Within GGA-PBEsol, a (11-20)-oriented film of niobium diboride (NbB2) (~9 Å thick) is found to have a lattice constant a of 3.285 Å, a lattice constant b of 5.363 Å, a mean distance to the nearest neighbour of 1.974 Å and a height between the outermost atoms of 7.716 Å. A freestanding sheet of orthorhombic germanium(II) sulfide [Pnma] (thickness of 2 layers) was studied in HSE06@PBE, where its ionization energy equals 5.20 eV. Experimentally, GeS (orthorhombic layered, Pnma) has an ionisation energy of 5.74 eV (XPS). Within GGA-PBE, a N-on-O substitution (site 1 of 2) in ordered Ga1.5Al0.5O3 [R3] (doped with 16.7% nitrogen) is found to have a lattice constant a of 5.055 Å, a lattice constant c of 13.58 Å, a mean distance from the doped site to its 4 nearest neighbours of 2.059 Å and a change in volume per atom of 2.319 %. The (010) surface of ditantalum pentoxide (Ta2O5) [Pmmn] (19.5 Å thin film) was studied in GGA-PBEsol, where its ionization energy equals 5.63 eV. Y2ScGaN4 [R3m] was studied in r²SCAN, where its volume equals 12.5 Å³/atom. Sn3SiC4 [P-43m] was studied in GGA-PBEsol, where its hole mass (harmonic mean over directions) equals 0.500 m_e, its shear modulus (Hill average) equals 102.0 GPa, its Young's modulus (Hill average) equals 250.6 GPa, its highest zone-centre vibration of the computed cell equals 691.5 cm⁻¹, its energy of mixing from SnC and SiC in the F-43m structure equals 61.08 meV/atom and its Poisson's ratio (Hill average) equals 0.229. Within HSE06@PBE, the (11-20) surface of PbSnO2 [R3m] (5.7 Å thin film) is found to have an ionization energy of 4.86 eV. A Sb-on-Cd substitution (next to 3 Se and 1 Te) in ordered CdSe0.5Te0.5 [R3m] (site fraction 1/14) was studied in GGA-PBE, where its substitution energy equals 2.14 eV. Within HSEsol, a freestanding sheet of 4H-stannic sulfide [P63mc] (layer number N = 1) is found to have an electron affinity of 5.03 eV. Experiment gives SnS2 (P-3m1) an electron affinity of 4.16 eV (single crystal, 300 K, slight surface contamination, possible band bending, XPS and IPES). Within r2SCAN+D4, neutral Ar at an interstitial site in Al4N3P [P-43m] (relative to the pure elements, supercell of 64 atoms) (remark: doubtful: the cells may differ in a second way, such as a distortion that only some of them made, so their differences needn't come from the stated change) is found to have a formation energy of 0.10 eV. NaLi3Ta4O12 [R32] was studied in GGA-PBEsol (remark: doubtful), where its hole mass (harmonic mean over directions) equals 3.988 m_e. BiSbTe3 [R3m] was studied in LDA, where its volume equals 32.2 Å³/atom. Within rev-vdW-DF2, a freestanding sheet of Hf2ZrS2Se4 [Cm] (thickness of 2 layers) is found to have an electron affinity of 5.37 eV. Within rev-vdW-DF2, the (100) surface of tetragonal strontium titanium trioxide (8.2 Å thin film) is found to have an electron affinity of 3.88 eV. When SrTiO3 (Pm-3m) is measured, the electron affinity is 3.9 eV. Within GGA-PBEsol, a neutral Si antisite on the Sn site in ordered Sn0.5Si0.5O2 [C2221] (supercell of 24 atoms) is found to have a mean outward shift of the defect site's first shell of neighbours of -0.320 Å and a largest shift of a host atom of 0.354 Å. The (101) surface of CoIrSi4 [P4/mmm] (6.4 Å thin film) was studied in GGA-PBE, where its mean distance to the nearest neighbour equals 2.311 Å, its distance between the film's outermost nuclei equals 4.594 Å and its shortest distance between two atoms equals 2.251 Å.